rSCAN gives hexagonal MoReTe4 (P-6m2) a density of states within about 0.2 eV of the Fermi level of 0.310 states/eV per atom, a spin polarisation near the Fermi level of 80.49 % and a largest spin moment on one atom of 0.912 μB.
RPBE predicts that a freestanding sheet of WMo3SeTe7 (+1.5% in-plane biaxial strain) (remark: doubtful) has a work function of 4.40 eV.
CHGNet 0.3.0 (machine-learned potential) gives tetragonal Ca2TiGeO6 (P4/mmm) a shear modulus (Hill average) of 96.76 GPa, a Young's modulus (Hill average) of 247.4 GPa, an elastic constant C11 of 324.1 GPa, an elastic constant C12 of 123.8 GPa, an elastic constant C13 of 119.3 GPa and an elastic constant C33 of 304.7 GPa.
HSE06 predicts that Rb2SeCl3I3 (R3m) (at 4 GPa) has a theoretical smallest direct gap of 1.760 eV.
PET-OMat-S (machine-learned potential) gives cubic NiCu2 (Fm-3m) a longitudinal speed of sound in a polycrystal of 4.388 km/s, a transverse speed of sound in a polycrystal of 1.647 km/s and an elastic Debye temperature of 233.3 K.
MACE-MPA-0 (machine-learned potential) gives tetragonal Ba2ScBiO6 (P4/mmm) (remark: without LO-TO splitting) a top optical phonon of 567 cm-1.
GW (G0W0@PBE) predicts that GaAl2P3 (P3m1) has a theoretical smallest direct gap of 3.051 eV.
HSE06@PBE gives rhombohedral LuBiAl2O6 (R3) (ε_biax = +1.2% in the (0001) plane) a theoretical smallest direct gap of 4.149 eV.
r2SCAN gives RbBaVO3 (Cmce) a largest spin moment on one atom of 1.700 μB.
Experimentally, unstrained MgRh2O4 (Fd-3m) has a volume of 11.08 Å³/atom (diffraction). PBEsol gives spinel MgRh2O4 (ε_biax = -1% in the (111) plane) a volume of 11.0 Å³/atom.
r2SCAN gives tetragonal Al2AsN (P4/mmm) (-3% uniaxial strain parallel to [100]) a volume of 13.3 Å³/atom.
r2SCAN+D3(BJ) gives cubic Li2Sn (Fm-3m) a theoretical band gap of 0.00 eV.
HSE06@PBE predicts that Pb2ZrSnO6 (P4/mmm) (at 2.5 GPa) has a theoretical smallest direct gap of 3.553 eV.
SevenNet-0 (machine-learned potential) predicts that SnTiO4 (P-3m1) has a volume of 27.2 Å³/atom.
PBE gives orthorhombic ordered W0.5Mo1.5N (Imm2) (ε_biax = -1.5% in the (001) plane) a volume of 12.2 Å³/atom.
PET-OMat-S (machine-learned potential) predicts that hexagonal ordered W0.5Mo0.5Co3 (P-6m2) (ε_biax = +0.8% in the (11-20) plane) has a volume of 11.6 Å³/atom.